DFT results

Compound	Symmetry	Theory	Result	expt.
GaH₆LiMg	P2/c, #13	r²SCAN	volume per atom 10.1 Å³ per atom	-
BMoNi	Pnma, #62	r²SCAN	shear modulus 163.5 GPa; Young's modulus of elasticity 417 GPa	-
Cu3AsS4	Pmn21	r²SCAN	shear modulus 37 GPa; Young's modulus of elasticity 96 GPa	Cu3AsS4 (phase not stated): shear modulus = 47.5 GPa (298 K, ultrasound), Young's modulus = 132 GPa (298 K)
BS₃Tl₃	C2/c, #15	r²SCAN	volume per atom 27.4 Å³ per atom	BS3Tl3 (P21/m): volume = 24.98 Å³/atom (diffraction)
Be₂ScSi₂Ti	P-3m1, #164	r²SCAN	E_f -0.58 eV/atom	-
AuS₂Tl	P4/mbm, #127	r²SCAN+rVV10	shear modulus 14 GPa; Young's modulus of elasticity 38 GPa	-
BeCu₄Ti	P-6m2, #187	r²SCAN	shear modulus 62 GPa; Young's modulus of elasticity 163 GPa	-
Au₃BrTe	P2₁/m, #11	r²SCAN+rVV10	crystal density 9.66 g/cm³; crystal binding energy relative to isolated atoms 3.08 eV/atom	-
Cl₂O₃RbSeY	P-1, #2	r²SCAN	magnetic moment per atom 0.00 μB per atom	-
K2NiBr6	P21/c	r²SCAN+rVV10	E_f -1.08 eV/atom	-
CoGa₂IrMn₄	Pmn2₁, #31	r²SCAN	magnetic moment per atom 0.00 μB per atom	-
MoTi	Pm-3m, #221	r²SCAN	crystal density 7.62 g/cm³; crystal binding energy relative to isolated atoms 5.16 eV/atom; DOS at EF 1.81 per eV per atom	-
Co₂O₇Rb₅	Cmce, #64	r²SCAN+U	crystal density 3.86 g/cm³; energy above the lowest-energy combination of other phases 76 meV/atom	-
Au₅Cs₃K₂	R-3m, #166	r²SCAN	E_f -0.31 eV/atom	-
AsCrPd	P-62m, #189	GGA-PBE	largest atom-resolved magnetic moment 3.16 Bohr magnetons; magnetic polarization J 0.79 T; abs((N_↑ − N_↓)/(N_↑ + N_↓)) at EF 31 %; E(lowest non-FM order) − E(FM) 98 meV per magnetic atom	-
O₇U₄	P-43m, #215	r²SCAN	E_f -3.46 eV/atom	-
HgSeTe₂Tl₄	Iba2, #45	r²SCAN+rVV10	magnetic moment per atom 0.00 μB per atom	-
fct FePt	-	r²SCAN	bulk modulus B0 218 GPa	FePt (L1_0 tetragonal, P4/mmm): bulk modulus = 231 GPa (300 K, high-pressure synchrotron powder XRD)
Na₃NpO₄	Fmmm, #69	r²SCAN	largest atom-resolved magnetic moment 1.71 Bohr magnetons; magnetic polarization J 0.00 T; E(lowest non-FM order) − E(FM) -1 meV per magnetic atom	-
Ge₃Hf₂Ta₃Yb	I4/mmm, #139	GGA-PBEsol	ΔE(f → empty bands) in the Hubbard-I limit 5.4 eV	-
I₆K₂Te	R-3, #148	r²SCAN+rVV10	magnetic moment per atom 0.00 μB per atom	-
CMnN₂	P6₃/mmc, #194	r²SCAN	crystal density 3.48 g/cm³; energy above the lowest-energy combination of other phases -12 meV/atom; crystal binding energy relative to isolated atoms 5.41 eV/atom	-
MnInO3	Pnma	r²SCAN+rVV10	volume per atom 10.7 Å³ per atom	-
Ni3H	P6322	r²SCAN	E_f 0.06 eV/atom	-